Calculated properties

When Mo$_{3}$Nb$_{2}$Ti (Cmm2) is calculated with DFT (r2SCAN), the volume is 17 A^3/atom.
When Mo$_{6}$Ta (R$\bar{3}$m) is calculated with OFR2, the volume is 16 A^3/atom.
We ran WC on TiGe2O6 (P-31m) and found that its volume is 10 A^3/atom.
We ran DFT (r2SCAN) on Al$_{2}$YSc$_{2}$N$_{5}$ (R3m) (biaxially strained by +3% in the (0001) plane) and found that its volume is 11 A^3/atom.
We ran rVV10 on Y$_{4}$O$_{4}$I$_{3}$Br (Cm) and found that its volume is 25 A^3/atom.
We ran HSE06+D3 on ZrHf$_{2}$S$_{3}$Se$_{3}$ (P3m1) (at 2 GPa) and found that its volume is 23 A^3/atom.
We ran SCAN on modified-fluorite ruthenium dioxide and found that its volume is 9 A^3/atom. When RuO2 (P42/mnm) is measured, the volume is 10.45 Å³/atom (diffraction).
When ZnHfSc$_{2}$ (P4/mmm) is calculated with PET-MAD-S 1.6 (machine-learned potential), the volume is 21 A^3/atom.
When Cu2Al2S3Te (C2) (+1.5% biaxial strain in the (100) plane) is calculated with DFT (PBEsol), the volume is 20 A^3/atom.
We ran PET-MAD-S 1.6 (machine-learned potential) on Zr$_{6}$MoTi$_{2}$N$_{3}$ (C2/m) and found that its volume is 17 A^3/atom.
We ran rigid-ion Morse (force field) on ZnMgO$_{2}$ (R3m) (biaxially strained by +2.4% in the (10$\bar{1}$0) plane) and found that its volume is 12 A^3/atom.
We ran DFT (PBEsol) on AlGaSb$_{2}$ (P2/m) and found that its volume is 29 A^3/atom.
When trigonal Se (P3121) (-3% biaxial strain in the (0001) plane) is calculated with PET-OMAD-S+D3(BJ) (machine-learned potential) (remark: doubtful: it relaxed to a cell whose proportions differ from the given one's by over 8%), the volume is 21 A^3/atom. As measured, unstrained Se (P3121) has a volume of 27.26 Å³/atom (diffraction).
When CoPtIrTi (Pmmm) is calculated with hybrid DFT (HSE06), the volume is 13 A^3/atom.
When SnPtIrSc (I$\bar{4}$m2) is calculated with DFT (r2SCAN), the volume is 17 A^3/atom.
We ran SevenNet-0 (machine-learned potential) on H$_{4}$CuO$_{2}$Br$_{2}$ (C2/m) (remark: not the ground state) and found that its volume is 16 A^3/atom.
We ran PET-OMat-S (machine-learned potential) on Cu$_{2}$Si (P4/nmm) and found that its volume is 13 A^3/atom.
When Ca$_{3}$SrS$_{4}$ (P4/mmm) is calculated with SCAN, the volume is 24 A^3/atom.
We ran DFT (LDA) on K2NiF4-type cesium tetrachlorocadmate and found that its volume is 31 A^3/atom. As measured, Cs2CdCl4 (I4/mmm) has a volume of 33.36 Å³/atom (diffraction).
We ran DFT (PBEsol) on yttrium pentaphosphide (P2$_{1}$/m) and found that its volume is 20 A^3/atom.
When GeSi$_{2}$ (P$\bar{3}$m1) is calculated with WC, the volume is 21 A^3/atom.
We ran SevenNet-l3i5 (machine-learned potential) on Bi$_{2}$TmO$_{4}$I (P4/mmm) and found that its volume is 19 A^3/atom. As measured, Bi2TmO4I (P4/mmm) has a volume of 18.01 Å³/atom (diffraction).
When Cu$_{3}$TlO$_{2}$ (P2) is calculated with r²SCAN+rVV10+SOC, the volume is 16 A^3/atom.
When IrBa$_{2}$ (P6$_{3}$mc) is calculated with DFT (r2SCAN), the volume is 44 A^3/atom.